Computed values

Formula, Space group, Theory, Remark, Result, experiment
ZnNiO2, R-3m, r2SCAN+U, -, E_f -1.41 eV atom⁻¹, -
Cs3LiAg2Bi2, C2/m, r2SCAN+rVV10, -, E_f -0.41 eV atom⁻¹, -
TlCrF3, I4/mcm, DFT-r2SCAN, -, net magnetization 0.00 μB/atom, -
CeCo2Be2, I4/mmm, DFT-PBE, -, volume 13.2 Å^3/atom, -
TlCu(CN)2, P2_1/c, DFT-HSE06, -, net magnetization 0.00 μB/atom, -
AgScTi2Te6, P-31m, r2SCAN+rVV10, -, computed bandgap energy 0.00 eV, -
V4Si2O11, P1, r2SCAN+U, -, volume 10.3 Å^3/atom, -
OsTeSe, P2_13, DFT-r2SCAN, -, compression modulus 151 GPa, -
Be2MnN2, C2/c, DFT-PBE, -, E_f -0.54 eV atom⁻¹, -
LiCu2TaSe4, Pma2, DFT-PBE, -, computed bandgap energy 1.33 eV, -
KNaHg2Cl6, Pmn2_1, r2SCAN+rVV10, -, volume 26.0 Å^3/atom, -
MS2-lithium monoboride, P6_3/mmc, DFT-r2SCAN, -, E_f -0.20 eV atom⁻¹, -
B5PSe2S2, P3m1, DFT-HSE06, -, computed bandgap energy 1.81 eV, -
(SOBr2)(SO2Cl2), P-1, r2SCAN+D4, -, computed bandgap energy 2.78 eV, -
AuInSe2, I-42m, r2SCAN+rVV10, -, volumetric mass density 7.04 g/cm3; energy relative to competing phases 16 meV per atom; cohesive energy of the solid 3.39 eV atom⁻¹, -
RbLuSn, P4/nmm, DFT-r2SCAN, -, E_f -0.46 eV atom⁻¹, -
YBO3, Pnma, DFT-r2SCAN, -, volumetric mass density 4.09 g/cm3; energy relative to competing phases 44 meV per atom; cohesive energy of the solid 7.10 eV atom⁻¹, -
LiBaNbS4, I-4, DFT-PBE, -, computed Eg^dir 1.80 eV, -
CsGaGeO4, P6_3, r2SCAN+rVV10, -, volumetric mass density 4.68 g/cm3; energy relative to competing phases 20 meV per atom; cohesive energy of the solid 4.79 eV atom⁻¹, -
Mn5Ir3N, P4/mmm, DFT-r2SCAN, -, E_f -0.45 eV atom⁻¹, -
elpasolite Cs2KInF6, Fm-3m, DFT-HSE06, -, computed Eg^dir 7.91 eV; volumetric mass density 4.34 g/cm3; energy relative to competing phases -26 meV per atom, -
ScUO4, I4_1/amd, DFT-r2SCAN, -, net magnetization 0.17 μB/atom, -
HfH2, Pnma, DFT-r2SCAN, -, E_f -0.36 eV atom⁻¹, HfH2 (I4/mmm): formation enthalpy -142 kJ/mol (H2 reaction calorimetry at 334 K)
U7B2C7, Cmmm, DFT-r2SCAN, the magnetic order is undecided, net magnetization 0.00 μB/atom, -